Calculations on CoNi2S4 (I4_1/amd) with LAK yield an electronic density of states near the Fermi level (within about 0.4 eV) of 0.485 states/eV per atom.
Calculations on ordered In0.5Al0.5P0.5Sb0.375As0.125 (Cm) with DFT (PBEsol) yield a mean As–neighbor distance (4 nearest neighbors) of 2.569 angstrom and a mean Sb–neighbor distance (4 nearest neighbors) of 2.676 angstrom.
With DFT (PBE), we obtain for the (11-20) face of BBeTi (P-6m2) (6.6 Å film) an E_vac − E_F of 4.1 eV.
With DFT (PBE), we obtain for the (111) face of face-centered cubic Ni (9.9 Å film) an E_vac − E_F of 5.0 eV. As measured, it has a work function of 5.22 eV (fcc, single crystal, (111) face, thermionic emission).
Calculations on body-centered cubic Nb with PET-OMAD-S (machine-learned potential) yield a G_Hill of 22.19 GPa, a Young's modulus (Voigt–Reuss–Hill average) of 63.40 GPa, a C11 of 196.3 GPa, a C12 of 123.0 GPa, a C44 of 15.66 GPa and a VRH Poisson's ratio of 0.428. Experiment gives Nb (Im-3m) a shear modulus of 37.27 GPa (bcc), a Young's modulus of 103.4 GPa (298 K), a C11 of 246.5 GPa (bcc, single crystal, 300 K), a C12 of 135 GPa (single crystal, 300 K), a C44 of 28.4 GPa (single crystal, 298 K) and a Poisson's ratio of 0.397 (bcc).
With r2SCAN meta-GGA, we obtain for TiHf2NbO8 (C2/m) a ΔH_f of -3.4 eV atom⁻¹.
With DFT (PBE), we obtain for the (10-10) surface of Ta2VC3 (P-3m1) (5.4 Å film) an E_vac − E_F of 4.2 eV.
With PBE+D4, we obtain for a 2D slab of AlBiS3 (P3m1) (1 layer) (remark: doubtful) a CBM depth below vacuum of 3.6 eV.
Calculations on the (11-20) surface of WMoN2 (P3m1) (5.8 Å film) with PET-MAD-S 1.6 (machine-learned potential) yield a specific surface energy of 1.4 J/m2.
Calculations on fcc Pd with DFT (PBE) yield an average volume per atom of 15 Å^3/atom. In experiments on it, the volume is 14.71 Å³/atom (diffraction).
Calculations on NaCl-type GaN with WC yield an average volume per atom of 10 Å^3/atom. Measurements on GaN (P63mc) find a volume of 11.52 Å³/atom (diffraction).
With DFT (PBEsol), we obtain for the (100) face of CdGa2PdSr (P4/nmm) (8.8 Å film) (remark: doubtful) an electronic density of states near the Fermi level (within about 0.2 eV) of 0.446 states/eV per atom.
Calculations on VTa2NbO8 (Cmm2) with CHGNet 0.3.0 (machine-learned potential) yield a G_Hill of 45.53 GPa, a Young's modulus (Voigt–Reuss–Hill average) of 125.2 GPa, a VRH Poisson's ratio of 0.375, a longitudinal wave speed c_L in a polycrystal of 5.599 km/s, a polycrystalline shear wave velocity of 2.507 km/s and an elastic Debye temperature θ_D of 366.7 K.
With RPBE, we obtain for the (010) face of ordered W0.5Mo0.5Ge0.5Si1.5 (Amm2) (9.1 Å film) an electronic density of states near the Fermi level (within about 0.2 eV) of 0.456 states/eV per atom.
Calculations on the (100) face of Al4CuZn (I422) (9.1 Å film) with PBE+D3(BJ) (remark: doubtful: it includes the strain energy of another functional's geometry) yield a specific surface energy of 1.5 J/m2.
With PET-MAD-S 1.6 (machine-learned potential), we obtain for ordered Hf0.5Ti0.5MoS2Te2 (P3m1) (remark: doubtful: it includes the strain energy of another functional's geometry) a ΔH_mix relative to TiMoS2Te2 (P3m1) and HfMoS2Te2 (P3m1) of 2.217 meV/atom.
Calculations on a 2D slab of ordered Ga0.5Al0.5Te (P3m1) (1 layer) with HSE06@PBE (remark: doubtful) yield an ionisation energy of 5.9 eV.
Calculations on Al2AsSb (P3m1) with MS2 (remark: doubtful: it includes the strain energy of another functional's geometry) yield a ΔH_f of -0.4 eV atom⁻¹.
Calculations on the (010) face of ordered TiSi0.5Ge0.5 (P-6m2) (5.2 Å film) with DFT (PBE) yield an electronic density of states near the Fermi level (within about 0.2 eV) of 0.868 states/eV per atom.
Calculations on the (110) face of ZB InP (16.6 Å film) with DFT (PBEsol) yield a CBM depth below vacuum of 4.2 eV. When it is measured, the electron affinity is 4.4 eV ((110) face, derived from the photoelectric threshold).
With DFT (PBE), we obtain for the (100) face of O4TiW (Imm2) (6.0 Å film) a net magnetic moment μ of 0.1 μB/atom.
With HSE06@PBE, we obtain for the (110) face of chalcopyrite MgN2Si (I-42d) (6.5 Å film) an ionisation energy of 6.1 eV.
With r2SCAN meta-GGA, we obtain for a substitutional S impurity at the Cl site in a sheet of CdCl2 (1 in 24) a lattice parameter a of 3.865 angstrom, a separation of the outermost nuclei along the surface normal of 2.903 angstrom, a doped-site bond distance d_avg, averaged over the 3 nearest neighbours of 2.591 angstrom and a relative change in area per atom of 0.773 %.
With HSE06@PBE, we obtain for NbNO (I41md) a theoretical energy band gap of 2.5 eV. In the lab, NbNO (P21/c) shows an optical gap of 2.1 eV (at an unstated temperature, on a film).